Pb4SeTe3 (R-3m), +1.5% uniaxial strain along [11-20]
functional: PET-MAD-S 1.6 (machine-learned potential)
E_strain: 0.779 meV/atom
uniaxial stress (+ tensile, − compressive): 0.515 GPa

GaAlP2 (Pmc21), +1.2% uniaxial strain along [001]
functional: SevenNet-l3i5 (machine-learned potential)
E_strain: 1.377 meV/atom
uniaxial stress (+ tensile, − compressive): 1.769 GPa

SnSSe (P2/m), +1% uniaxial strain along [001]
functional: PBE+D3(BJ)
unit-cell parameter a: 5.904 Å
b-axis length: 3.750 Å
cell parameter along the c axis: 6.555 Å
density: 5.258 g/cc
average nearest-neighbour interatomic distance: 2.643 Å
shortest center-to-vertex distance in the S coordination polyhedron: 2.609 Å

4H-Ge (P63/mmc), +2.25% biaxial strain in the (0001) plane
functional: Tersoff (force field)
lowest optical phonon frequency at Γ (imaginary shown as negative): 72.06 1/cm

Mg2Cd3S4Se (R3m), on the lattice of Mg2Zn3S4Se
functional: DFT-PBE
theoretical min. direct gap: 1.923 eV

Fe2Mo (P63/mmc), +1% uniaxial strain along [11-20]
functional: EAM (force field)
E_strain: 1.004 meV/atom
uniaxial stress (+ tensile, − compressive): 2.448 GPa

AgNbO3 (P4/mbm)
functional: DFT-PBE
ΔE relative to Pm-3m: -14.37 meV/atom

TiO2 (Fm-3m), on the lattice of ZrO2
functional: DFT (LDA)
C11: 399.8 GPa
C12: -18.30 GPa
C44: -1.77 GPa

SiC (P-6m2), -1% uniaxial strain along [1-100]
functional: GW (G₀W₀@PBEsol)
theoretical E_g: 2.55 eV
experimental value: unstrained SiC (6H, P63mc): band gap = 3.05 eV (approximate)

ScTi3N4 (Cmmm)
functional: revPBE
density of states within about 0.2 eV of the Fermi energy: 0.377 states/eV per atom

K2TaNbO6 (P4/mmm)
functional: DFT (LDA)
shear modulus (VRH average): 129.4 GPa
VRH-averaged elastic modulus E: 322.5 GPa
C11: 471.5 GPa
C12: 81.73 GPa
C13: 81.66 GPa

α-quartz SiO2 (P3121)
functional: DFT-PBEsol
remark: doubtful: it includes the strain energy of another functional's geometry
formation energy from the elements: -2.86 eV/atom
experimental value: formation enthalpy = -910.94 kJ/mol (alpha, 298 K)

Zr2TaTiSi4 (Pm), +2% uniaxial strain along [100]
functional: PET-OMat-S (machine-learned potential)
E_strain: 5.021 meV/atom
uniaxial stress (+ tensile, − compressive): 4.808 GPa

Ag2As2S3Te3 (Cm)
functional: DFT-PBEsol
average distance from the As site to the atoms in its nearest-neighbour shell: 2.192 Å

SnSe, sheet
functional: WC
E_vac − E_VBM: 4.33 eV

ZrPtGe (F-43m), at 4 GPa
functional: PET-MAD-S 1.6 (machine-learned potential)
cell volume per atom: 19.1 Å³ per atom
experimental value: ZrPtGe (Pnma) at ambient pressure: volume = 16.91 Å³/atom (295 K, diffraction)

CsKBr2 (P-3m1)
functional: DFT-PBEsol
ε(0): 5.7

Hg6S5Te (P3m1)
functional: Stillinger-Weber (force field)
remark: without LO-TO splitting
top zone-centre optical mode: 345 1/cm

CaSO4 (F-43m), +2% uniaxial strain along [111]
functional: RPBE
cell volume per atom: 26.7 Å³ per atom
experimental value: unstrained CaSO4 (Cmcm): volume = 12.73 Å³/atom (diffraction)

D022 VNi3
functional: PBE+D2
density of states within about 0.2 eV of the Fermi energy: 0.654 states/eV per atom
⟨v_F⟩: 2.757 10⁵ m/s

MgCd2S2Se (P3m1)
functional: DFT-PBEsol
cell volume per atom: 25.0 Å³ per atom

BaTeSe (Fmmm), +1% biaxial strain in the (010) plane, other dimensions held
functional: DFT-PBEsol
theoretical E_g: 0.29 eV

Ga2PAs (P3m1), P3m1 order with 33% unlike pairs
functional: GFN1-xTB (tight binding)
cell volume per atom: 23.2 Å³ per atom

FePtNi2 (P-6m2), -1.2% uniaxial strain along [1-100]
functional: DFT-PBE
unit-cell parameter a: 2.615 Å
cell parameter along the c axis: 8.405 Å
density: 12.18 g/cc
average nearest-neighbour interatomic distance: 2.515 Å
shortest center-to-vertex distance in the Fe coordination polyhedron: 2.482 Å
longest center-to-vertex distance in the Fe coordination polyhedron: 2.649 Å

HfZrO4 (I41/a), +1.6% uniaxial strain along [001]
functional: PET-MAD-S 1.6 (machine-learned potential)
cell volume per atom: 11.3 Å³ per atom

NbBSi2 (R3m), +1.5% biaxial strain in the (0001) plane
functional: DFT-PBEsol
cell volume per atom: 13.9 Å³ per atom

Y3InGa2N6 (P3m1)
functional: DFT (r2SCAN)
orientationally averaged effective hole mass (harmonic average): 0.747 mₑ

CdZnSSe (Pmm2), -1.6% uniaxial strain along [001]
functional: Stillinger-Weber (force field)
E_strain: 1.438 meV/atom
uniaxial stress (+ tensile, − compressive): -1.202 GPa

Ba2CaWS6 (I4/m), -2% biaxial strain in the (001) plane
functional: HSE06@PBE
theoretical E_g: 1.11 eV

NbMo2GeSi5 (Cm)
functional: DFT-PBEsol
cell volume per atom: 13.9 Å³ per atom

C15 ZrV2 (Fd-3m)
functional: DFT-PBEsol
density of states within about 0.2 eV of the Fermi energy: 1.898 states/eV per atom

Li2PbSiO4 (Pmmm)
functional: PBE+D3(BJ)
formation energy from the elements: -1.73 eV/atom